Simulation summary

With PBEsol, we obtain for Ta3Nb3V2N8 (space group #156) a mean atomic volume of 10.1 Å^3/atom.
With LDA, we obtain for GaAl3N4 (space group #156) (ε_[0001] = -0.8%, uniaxial) a mean atomic volume of 10.4 Å^3/atom.
With PET-OMAD-S (machine-learned potential), we obtain for Mn (space group #225) (P = 4 GPa) a mean atomic volume of 10.2 Å^3/atom. When Mn (I-43m) at ambient pressure is measured, the volume is 12.20 Å³/atom (diffraction).
Calculations on Mg (space group #139) with WC yield a mean atomic volume of 22.5 Å^3/atom. In experiments on Mg (P63/mmc), the volume is 23.79 Å³/atom (diffraction).
With MACE-MPA-0 (machine-learned potential), we obtain for Fe2CuNi5 (space group #47) (+0.5% biaxial strain parallel to (001)) a mean atomic volume of 11.4 Å^3/atom.
With PBEsol, we obtain for ZrCu (space group Pm-3m) a mean atomic volume of 16.8 Å^3/atom.
Calculations on HgMg2SeTe2 (space group #156) (+1.2% biaxial strain parallel to (0001)) with PET-OMAD-S+D3(BJ) (machine-learned potential) yield a mean atomic volume of 30.4 Å^3/atom.
Calculations on CdSnS2 (space group #129) with rev-vdW-DF2 yield a mean atomic volume of 24.2 Å^3/atom.
With LDA, we obtain for PbSnO2 (space group #99) (+1.2% biaxial strain parallel to (001)) a mean atomic volume of 17.7 Å^3/atom.
Calculations on HfTe2 (space group #164) with optB88-vdW yield a mean atomic volume of 31.7 Å^3/atom.
With PBEsol, we obtain for Al2AgCuCl8 (space group #81) a mean atomic volume of 26.2 Å^3/atom.
Calculations on Cd2SSe (space group #156) (ε_[0001] = +1%, uniaxial) with PET-MAD-S 1.6 (machine-learned potential) yield a mean atomic volume of 27.1 Å^3/atom.
With BLYP, we obtain for Cu5NiSn2 (space group #25) a mean atomic volume of 15.4 Å^3/atom.
With PBE, we obtain for WAl4 (space group #8) (-0.5% biaxial strain parallel to (010)) a mean atomic volume of 16.1 Å^3/atom.
With PET-OMat-S (machine-learned potential), we obtain for Ba2ScNbO6 (space group P4/mmm) a mean atomic volume of 14.5 Å^3/atom.
Calculations on pyrite-type MgTe2 (-1.5% biaxial strain parallel to (111)) with MACE-MPA-0 (machine-learned potential) yield a mean atomic volume of 29.4 Å^3/atom. Experimentally, unstrained MgTe2 (Pa-3) has a volume of 28.89 Å³/atom (diffraction).